First-principles data

crystal, space group, system, measured, method, remark, result
WMo3S6Se2, Pm, -1% uniaxial strain along [010], -, r2SCAN+D3(BJ), -, a-axis lattice constant 5.554 Å; unit cell dimension b 3.171 Å; lattice parameter c 12.56 Å; mass per unit volume 6.171 g/cm³; mean nearest-neighbour distance 2.417 Å; distance from selenium to the closest atom in its first coordination shell 2.516 Å
tetragonal Si3Sn, P-4m2, "(001) biaxial strain, ε = +1.6%", -, PBE, -, a-axis lattice constant 4.128 Å; lattice parameter c 5.717 Å; mass per unit volume 3.461 g/cm³; mean nearest-neighbour distance 2.473 Å; distance from tin to the closest atom in its first coordination shell 2.594 Å; largest Sn–ligand distance in the first coordination shell 2.594 Å
tetragonal TaNbCo6, P4/mmm, -, -, PBE, -, a-axis lattice constant 3.631 Å; lattice parameter c 7.263 Å; mass per unit volume 10.88 g/cm³; mean nearest-neighbour distance 2.567 Å; distance from niobium to the closest atom in its first coordination shell 2.566 Å; largest Nb–ligand distance in the first coordination shell 2.568 Å
tetragonal tantalum(V) fluoride (TaF5), I4/m, -, -, PBE+D3(BJ), doubtful, a-axis lattice constant 6.685 Å
orthorhombic Pt2AgZn, Pmmm, "(100) biaxial strain, ε = -2%", -, PBEsol, -, a-axis lattice constant 2.885 Å; unit cell dimension b 3.595 Å; lattice parameter c 5.642 Å; mass per unit volume 15.98 g/cm³; mean nearest-neighbour distance 2.685 Å; distance from platinum to the closest atom in its first coordination shell 2.667 Å
HgZnSSe, P3m1, -3% biaxial strain in the (0001) plane, -, PBE, -, a-axis lattice constant 3.996 Å; lattice parameter c 28.03 Å; mass per unit volume 6.460 g/cm³; mean nearest-neighbour distance 2.459 Å; distance from zinc to the closest atom in its first coordination shell 2.333 Å; largest Zn–ligand distance in the first coordination shell 2.472 Å
trigonal platinum disulphide (PtS2), P-3m1, -, "a = 3.543, c = 5.039 Å (Cd(OH)2 type, 293 K, X-ray powder diffraction), density 7.66 g/cm³ (hexagonal, powder)", PBE+D3(BJ), -, a-axis lattice constant 3.579 Å; lattice parameter c 4.669 Å; mass per unit volume 8.309 g/cm³; mean nearest-neighbour distance 2.392 Å; distance from platinum to the closest atom in its first coordination shell 2.392 Å; largest Pt–ligand distance in the first coordination shell 2.392 Å
rhombohedral Ba2NiTeO6, R-3m, -, "a = 5.797, c = 28.595 Å (diffraction)", PBE+U, -, a-axis lattice constant 5.863 Å; lattice parameter c 28.95 Å